Computed values

When CuGa4MnSe8 (R3m) ((0001)-plane biaxial strain: +3%) is calculated with HSE, the mean density of states in a window of roughly ±0.4 eV centred on EF is 0.143 states/eV per atom, the spin polarisation in the vicinity of the Fermi level is 90.12 %, the largest local magnetic moment (spin contribution) is 4.339 Bohr magnetons, the energy relative to the unstrained structure is 15.79 meV/atom and the mean in-plane stress σ∥ (positive = tensile) is 3.755 GPa.
We ran r²SCAN on Zr3Pt2NiGe3 (P3m1) ((11-20)-plane biaxial strain: +1%) and found that its reciprocal of the direction-averaged inverse hole effective mass is 0.457 mₑ, its energy relative to the unstrained structure is 3.061 meV/atom and its mean in-plane stress σ∥ (positive = tensile) is 2.584 GPa.
We ran GGA-PBEsol on ScSiGe (Cmcm) (remark: doubtful) and found that its mean density of states in a window of roughly ±0.2 eV centred on EF is 0.375 states/eV per atom.
We ran GGA-PBEsol on Cd2ZnS2Te (P3m1) and found that its bulk modulus B is 54 GPa.
When Cd3Mg3Se2Te4 (Cm) is calculated with GGA-PBEsol, the V/N is 31.6 Å³ per atom.
We ran GGA-PBEsol on SnPdTe3Se (P3m1) and found that its formation energy from the elements is -0.23 eV per atom.
When Zn2Hg2SSe3 (R3m) is calculated with PET-OMat-S (machine-learned potential) (remark: without LO-TO splitting), the highest-frequency Γ mode without LO–TO splitting is 288 cm-1.
We ran optPBE-vdW on Co2PtCu8 (C2/m) (remark: doubtful: it includes the strain energy of another functional's geometry) and found that its formation energy from the elements is 0.06 eV per atom.
We ran GGA-PBEsol on ferroelectric orthorhombic zirconia ((010)-plane biaxial strain: +3%) and found that its calculated direct gap Eg,dir is 3.829 eV. As measured, unstrained ZrO2 (monoclinic, P21/c) has a smallest direct gap of 5.3 eV (electron energy loss spectroscopy).
We ran r²SCAN on TiVWCo9 (R3m) and found that its V/N is 11.0 Å³ per atom.
We ran HSE on HfZrIr2Co2Pb2 (P-4m2) (remark: doubtful: it relaxed to a cell whose proportions differ from the given one's by over 8%) and found that its calculated bandgap is 0.42 eV.
When Y2S2Se (Immm) is calculated with r²SCAN, the CBM effective mass is 0.47 mₑ.